{"formula": "barium cadmium selenide Ba₂CdSe₃", "sg": "No. 62", "xc": "HSE06", "theoretical band gap [eV]": 2.5}
{"formula": "dibarium magnesium disilicate", "sg": "No. 113", "xc": "HSE06", "theoretical band gap [eV]": 6.3, "measured": "Ba2MgSi2O7 (phase not stated): band gap = 7.44 eV (approximate, host of Eu-doped phosphor, photoluminescence excitation)"}
{"formula": "GaCdSbS", "sg": "No. 160", "xc": "HSE06+D3", "theoretical band gap [eV]": 1.0}
{"formula": "Ca₄AuZn₃ intermetallic", "sg": "No. 123", "xc": "r²SCAN", "theoretical band gap [eV]": 0.0}
{"formula": "ZrRu3B", "sg": "Pm-3m", "xc": "r²SCAN", "theoretical band gap [eV]": 0.0}
{"formula": "Sn₂Ca₂O₅Cl₂", "sg": "No. 139", "xc": "HSE06", "theoretical band gap [eV]": 3.4}
{"formula": "Ag₂ZnC₂O₆", "sg": "No. 148", "xc": "r²SCAN", "theoretical band gap [eV]": 1.8}
{"formula": "InCa₂PN₄", "sg": "No. 31", "xc": "HSE06", "theoretical band gap [eV]": 2.2}
{"formula": "strontium cadmium oxide SrCd₃O₄", "sg": "No. 65", "xc": "HSE06", "theoretical band gap [eV]": 1.4}
{"formula": "Cu₇TlSb₈F₄₈", "sg": "No. 225", "xc": "HSE06", "theoretical band gap [eV]": 1.1}
{"formula": "Ag7Cd4InGe4S16", "sg": "P1", "xc": "r²SCANh", "theoretical band gap [eV]": 1.4}
{"formula": "lithium gallium iodide LiGaI₃", "sg": "No. 11", "xc": "HSE06", "theoretical band gap [eV]": 3.3}
{"formula": "MgBe₃₅C₃₆N₇₂", "sg": "No. 121", "xc": "HSE06", "theoretical band gap [eV]": 5.1}
{"formula": "CdC₄N₂H₄Cl₂", "sg": "No. 12", "xc": "evGW0", "theoretical band gap [eV]": 5.7}
{"formula": "magnesium zinc nickel oxide Mg₁₇Zn₉NiO₂₇", "sg": "No. 160", "xc": "r²SCAN", "theoretical band gap [eV]": 3.1}
{"formula": "Y₆Ni₂Pt intermetallic", "sg": "No. 71", "xc": "r²SCAN", "theoretical band gap [eV]": 0.0}
{"formula": "yttrium vanadium oxide Y₂VO₅", "sg": "No. 15", "xc": "HSE06", "theoretical band gap [eV]": 2.8}
{"formula": "InGeSe₃", "sg": "No. 162", "xc": "an optimally tuned hybrid with spin-orbit coupling", "theoretical band gap [eV]": 1.3}
{"formula": "Ge₃₂OSe₃₁", "sg": "No. 221", "xc": "HSE06", "theoretical band gap [eV]": 0.0}
{"formula": "sodium thiocarbonate", "sg": "No. 15", "xc": "HSE06", "theoretical band gap [eV]": 2.2}
{"formula": "lutetium cadmium oxide Lu₂CdO₄", "sg": "No. 227", "xc": "HSE06", "theoretical band gap [eV]": 3.8}
{"formula": "zinc zirconium nitride ZnZr₈N₄", "sg": "No. 87", "xc": "PBEsol", "theoretical band gap [eV]": 0.0}
{"formula": "TeSe2O6", "sg": "P21/c", "xc": "HSE06", "theoretical band gap [eV]": 2.8}
{"formula": "spiroffite (Mn₂Te₃O₈)", "xc": "HSE06", "theoretical band gap [eV]": 3.5}
{"formula": "In₂NaAsSe₂", "sg": "No. 119", "xc": "HSE06", "theoretical band gap [eV]": 1.3}
{"formula": "Hf2Ni2Si3", "sg": "Cmcm", "xc": "r²SCAN", "theoretical band gap [eV]": 0.0}
{"formula": "Ge4Se3S", "sg": "Pmn21", "xc": "G0W0 with spin-orbit coupling", "theoretical band gap [eV]": 1.0, "measured": "GeS0.25Se0.75 (alloy, Pnma): band gap = 1.27 eV (nanostructure, diffuse reflectance)"}
{"formula": "xenotime YPO4", "sg": "I41/amd", "xc": "HSE06", "theoretical band gap [eV]": 7.9, "measured": "optical gap = 8.55 eV (powder, 7 K, exciton peak in VUV luminescence excitation spectrum)"}
{"formula": "HgCu₂SiSeS₃", "sg": "No. 31", "xc": "HSE06", "theoretical band gap [eV]": 1.5}
{"formula": "scandium technetium germanide ScTcGe₂", "sg": "No. 71", "xc": "r²SCAN", "theoretical band gap [eV]": 0.0}
{"formula": "ordered Cd₀.₂Zn₀.₈Se", "sg": "No. 82", "xc": "HSE06", "theoretical band gap [eV]": 2.2, "measured": "Cd0.2Zn0.8Se (alloy, zincblende, F-43m): band gap = 2.37 eV (film, 300 K, spectroscopic ellipsometry)"}
{"formula": "CaZrV2O8", "sg": "I-4m2", "xc": "DD-r²SCANH with spin-orbit coupling", "theoretical band gap [eV]": 4.8}